Computed values

Q: What does PBE give for trigonal Sn2CGe (11-20) (P3m1, trigonal) (3.9 Å slab) (remark: doubtful: the gap is so narrow that the bands may be crossed or inverted)?
A: The calculated minimum vertical band gap is 0.057 eV.

Q: What does PBEsol give for delta-TiN (001) (18.9 Å slab)?
A: The E_vac − EF is 2.97 eV.
As measured, TiN (Fm-3m) has a work function of 4.7 eV.

Task: estimate the LDA result for the (11-20) surface of Zn2SeTe (P3m1) (8.3 Å film).
Answer: surface energy 0.36 J/m^2

Q: What does PBE+D3(BJ) give for trigonal HfZrSnSe6 (P3m1, trigonal)?
A: The unit-cell edge length a is 3.765 Å and the length of lattice vector c is 18.16 Å.

Q: What does HSE06@PBE give for rhombohedral InGaZnO4 (R3m, rhombohedral)?
A: The calculated energy gap is 3.06 eV.
In experiments on InGaZnO4 (R-3m), the band gap is 3.27 eV (powder, optical gap).

Q: What does rev-vdW-DF2 give for an isolated sheet of 2H-WTe2 (2-layer)?
A: The IP is 4.88 eV.

Task: estimate the PBEsol result for hexagonal ordered Ge1.5Si1.5N4 (P-6, hexagonal).
Answer: unit-cell edge length a 7.864 Å and length of lattice vector c 3.007 Å

Task: estimate the PBE result for C-site O (OC) in trigonal HfMoC (P3m1, trigonal) (site fraction 1/9).
Answer: unit-cell edge length a 3.144 Å, length of lattice vector c 4.972 Å, average nearest-neighbor distance at the 6-coordinate dopant site 2.253 Å and relative variation of the volume per atom -0.033 %